Task: estimate the DFT (r2SCAN) result for LaAu2 (space group P-62m) (no spin).
Answer: volume 24 Å³ per atom

Q: What does r²SCAN+rVV10 give for IrLiPtZn (space group I4/mmm)?
A: The volume is 13 Å³ per atom.

Task: estimate the r²SCAN+rVV10 result for SiPNCl6 (space group P-1).
Answer: volume 24 Å³ per atom

Task: estimate the DFT (r2SCAN) result for AuCsHg (space group P213).
Answer: volume 37 Å³ per atom

Measurements on BaFeO3 (R3m) find a volume of 13.08 Å³/atom (293 K, diffraction).
Q: What does r²SCAN+U give for BaFeO3 (space group R-3m)?
A: The volume is 13 Å³ per atom.

Q: What does DFT-PBEsol give for Bi2CoSc6 (space group P-62m)?
A: The volume is 22 Å³ per atom.

Q: What does DFT (r2SCAN) give for Hf3Ir13Pd2Zr2 (space group P4/mmm)?
A: The volume is 15 Å³ per atom.

When WN (P-6m2) is measured, the volume is 10.23 Å³/atom (diffraction).
Q: What does DFT (r2SCAN) give for rock-salt tungsten mononitride?
A: The volume is 10 Å³ per atom.

Task: estimate the DFT-PBE result for Be2F7Ga (space group P21).
Answer: volume 13 Å³ per atom

Task: estimate the r²SCAN+rVV10 result for lead(IV) sulfide (PbS2) (space group P-3m1).
Answer: volume 24 Å³ per atom

Experiment gives NaOH (P21/m) a volume of 10.98 Å³/atom (diffraction).
Task: estimate the r²SCAN+rVV10 result for sodium hydroxide (NaOH) (space group I4/mmm).
Answer: volume 17 Å³ per atom

Task: estimate the DFT-PBEsol result for Ti5VGa2 (space group P-4m2).
Answer: volume 15 Å³ per atom